alpha-LiAlO2 (space group R-3m), (11-20) surface, 11.2 Å film by PBEsol -> calculated smallest direct gap 3.619 eV
NbMoWS₆ (space group P1, no. 1) by PBE+D3(BJ) -> mean distance from Mo to its 6 nearest neighbours 2.408 Å
Zn₃S₂Se (space group Cm, no. 8), phosphorus on the selenium site (P_Se) (site 2 of 2), 1 of 6 replaced by r2SCAN (remark: doubtful: it includes the strain energy of another functional's geometry) -> substitution energy 2.1 eV
heazlewoodite (Ni₃S₂), (0001)-oriented surface, 7.0 Å slab by PET-OMat-S (machine-learned potential) -> surface energy 1.1 J/m2
CoIr₃ (space group Pm3̄m, no. 221) by PBE -> density of states within about 0.4 eV of the Fermi level 1.430 states/eV per atom, energy of mixing from Ir and Co in the Fm-3m structure 52.91 meV/atom
Mg₂Zn₃O₅ (space group R3m, no. 160), neutral magnesium-site vacancy (V_Mg) (site 1 of 2), 30-atom host supercell by PBE (remark: doubtful: the moment doesn't fit the electron count, so bands are partly filled on this k-mesh) -> net spin moment of the cell 1.754 μB, largest spin moment on one atom 0.357 μB
(110)-oriented AgPb surface (space group Pm3̄m, no. 221), 12.9 Å slab by r2SCAN -> work function 4.0 eV
Sc₃In₂N₅ (space group C2/m, no. 12) by PET-OMat-S (machine-learned potential) -> volume 12 Å³/atom
B20 PtAl, neutral platinum-site vacancy (V_Pt), 32-atom host supercell by optB88-vdW (remark: doubtful) -> density of states within about 0.4 eV of the Fermi level 0.201 states/eV per atom
(112̄0)-oriented B₂NP surface (space group R3m, no. 160), 5.8 Å slab by PW91 -> electron affinity 4.1 eV
(100)-oriented MnFeGe₄ surface (space group I422, no. 97), 11.7 Å slab by PBEsol -> work function 4.6 eV
PdNiGe2 (space group Pmm2) by PBE -> transverse speed of sound in a polycrystal 2.050 km/s, elastic Debye temperature 279.8 K
SnSSe (space group Pm, no. 6), 2D form, 2-layer stack by PBE+D3(BJ) -> cleavage energy 0.4 J/m2
YAlO₃, (112̄0)-cut slab, film thickness ~11 Å, plane indexed on the ordered lattice, Se replacing the outermost O atoms by PBE -> calculated smallest direct gap 2.747 eV
(100)-oriented ZrTi₄N₅ surface (space group C2/m, no. 12), 8.8 Å slab by BLYP -> work function 3.2 eV
HfZrCN (space group R3m, no. 160), neutral hafnium-site vacancy (V_Hf), 28-atom simulation cell, with respect to the elemental phases by PBEsol -> formation energy 6.0 eV
Sb4SeTe5 (space group P2/m), sheet, 1 layer by PBE+D3(BJ) -> ionization potential 4.9 eV
TaNbC₂ (space group P6̄m2, no. 187) by PBEsol -> elastic Debye temperature 507.9 K
(100)-oriented Ga₃PSb₂ surface (space group Imm2, no. 44), 4.2 Å slab by PBEsol -> ionization potential 5.0 eV
MoN (space group P3m1, no. 156), neutral nitrogen self-interstitial (Nᵢ), 36-atom host supercell by PBEsol -> density of states within about 0.4 eV of the Fermi level 0.504 states/eV per atom
MgZn₂O₃ (space group Pmm2, no. 25), lanthanum on the magnesium site (La_Mg), 1 of 8 replaced by PBEsol -> substitution energy -0.3 eV
ZrSnS₄ (space group P2/m, no. 10), 2D form, 1L nanosheet by optB86b-vdW (remark: doubtful: it includes the strain energy of another functional's geometry) -> formation energy -1.0 eV/atom
(0001)-oriented alpha-Ti surface (space group P6₃/mmc, no. 194), 7.0 Å slab by r2SCAN -> work function 4.5 eV [observed: work function = 4.45 eV ((0001) face)]
Al₂Ga₂AsPSb₂ (space group Pm, no. 6), neutral aluminum-on-antimony antisite defect (Al_Sb) (site 2 of 2), 32-atom host supercell by PBEsol (remark: doubtful) -> net spin moment of the cell 0.261 μB, largest spin moment on one atom 0.060 μB
In₅GaSbPAs₄ (space group Pm, no. 6) by MACE-MPA-0 (machine-learned potential) -> longitudinal speed of sound in a polycrystal 3.884 km/s, transverse speed of sound in a polycrystal 2.016 km/s, elastic Debye temperature 218.1 K
(100)-oriented CoNiSi surface (space group Pmn2₁, no. 31), 3.7 Å slab by PBE -> density of states within about 0.2 eV of the Fermi level 1.446 states/eV per atom
HfSiC₂ (space group P6₃mc, no. 186), neutral silicon-on-carbon antisite defect (Si_C) (next to 1 Hf and 3 Si), biaxial ε∥ = +0.8%, (0001) plane in the ordered lattice's basis, cell size 32 atoms, μi at pure-element values by PBE (remark: doubtful: it includes the strain energy of another functional's geometry) -> formation energy 1.0 eV
Ge2STe (space group Cm) by PBE -> calculated widest gap near the Fermi level 0.686 eV, calculated gap between filled and empty levels 0.686 eV
rock-salt NaI by r2SCAN -> calculated smallest direct gap 4.558 eV [observed: band gap = 5.9 eV (rock salt, mostly low-temperature values)]
GaAl₃N₄ (space group P4̄2m, no. 111), neutral lithium at an interstitial site (Liᵢ), biaxially strained by -3% in the (001) plane, cell of 32 atoms by PBE+D3 -> calculated widest gap near the Fermi level 3.153 eV, calculated gap between filled and empty levels 0.000 eV [observed: Al0.75Ga0.25N (alloy, wurtzite, P63mc): band gap = 5.25 eV (film, 300 K, deep-UV photoluminescence)]
LaYO3 (space group C2/m) by MACE-MPA-0+D3(BJ) (machine-learned potential) -> volume 15 Å³/atom
Ti₂GaAl (space group Pmmm, no. 47), neutral gallium-site vacancy (V_Ga), 32-atom simulation cell, with respect to the elemental phases by PBE -> formation energy 2.7 eV